La-Mg-Pd-Sn compound LaMg2Pd2Sn2 (R-3m, #166); DFT-r2SCAN; resistivity times mean free path along worst axis 23.8 ×10⁻¹⁶ Ω m²
C10H4Br4N2 (P-1); r2SCAN+rVV10; energy above hull 313 meV/atom; cohesive energy 4.97 eV/atom; density 2.58 g/cm³
Tl3TiCl7 (thallium titanium chloride) (Cm, #8); r2SCAN+rVV10; field gradient Vzz (Ti) 0.32 ×10²¹ V/m²; field gradient's asymmetry (Ti) 0.77; quadrupole coupling size (Ti) 1.94 MHz; highest NQR line (Ti) 0.389 MHz
Sr2Pd6Sb (strontium palladium antimonide) (C2/m, #12); DFT-r2SCAN; reflectance (450 nm) 47 %; reflectance (550 nm) 50 %; reflectance (633 nm) 54 %; reflectance (650 nm) 54 %
KRuBr6 (potassium ruthenium bromide) (F-43m, #216); r2SCAN+rVV10; magnetic moment 0.0 μB/atom
SrMgCr2O8 (strontium magnesium chromium oxide) (P-3m1, #164); DFT-r2SCAN; electron effective mass 6.00 m_e
K3Tb3HfS8 (potassium terbium hafnium sulfide) (R-3m, #166); r2SCAN+rVV10; nearest neighbours (Hf–S) 2.58 Å; nearest neighbours (Tb–S) 2.73 Å; nearest neighbours (K–S) 3.15 Å
Ca-Ir-Ga compound Ca3Ir4Ga4 (I-43m, #217), 193Ir nuclear gamma resonance (NGR) spectrum; DFT-r2SCAN; isomer shift against Ir metal (Ir) 0.06 mm/s
Mg-Ag-Au compound Mg2AgAu9 (P4/mmm, #123); DFT-r2SCAN; formation energy -0.3 eV/atom
Co-Ni-Pt compound Co5Ni4Pt (P1, #1); DFT-r2SCAN; sizes of spin moments (with spin-orbit coupling, Co) 2.00 μB; sizes of spin moments (with spin-orbit coupling, Ni) 0.77 μB; sizes of spin moments (with spin-orbit coupling, Pt) 0.37 μB; net spin moment (with spin-orbit coupling) 12.54 μB per formula unit
PbYGaCl6 (lead yttrium gallium chloride) (P42nm, #102); r2SCAN+rVV10; hole mass (in the ab plane) 4.4 m_e; hole mass (along c) 1.3 m_e
gamma-silicon nitride; DFT-HSE06; calculated least direct gap 4.79 eV; calculated band gap with spin-orbit coupling 4.75 eV [experiment: band gap 4.8 eV (cubic spinel, powder, soft X-ray absorption and emission spectroscopy), band gap 5.05 eV]
Nb2Cr4Ge3C3 (C2/c, #15); DFT-r2SCAN; largest spin moment within a sphere 1.94 μB; mean spin splitting in the top 1 eV of filled states 0.021 eV; mean spin splitting in the bottom 1 eV of empty states 0.025 eV; largest spin polarisation of a current 10 %
AuGeSi (Pmm2, #25); DFT-r2SCAN; unscreened plasma energy of free electrons 3.98 eV; least unscreened plasma energy over polarisations 1.23 eV; lowest plasmon 14.64 eV; interband onset 0.38 eV; sunlight absorbed by an opaque piece 53 %; daylight through a 10 nm film 35 %
Sr-In-Al compound Sr5In4Al (P4/mmm, #123); DFT-r2SCAN; interband ε2 (0.5 eV) 15; interband ε2 (0.75 eV) 13; interband ε2 (1 eV) 13; interband ε2 (1.25 eV) 18; interband ε2 (1.5 eV) 17; interband ε2 (2 eV) 9.5
Y2IrPd3Ge4 (yttrium iridium palladium germanide) (P-4m2, #115); DFT-r2SCAN; nearest neighbours (Pd–Ge) 2.42 Å; nearest neighbours (Ir–Ge) 2.50 Å; nearest neighbours (Y–Ge) 3.14 Å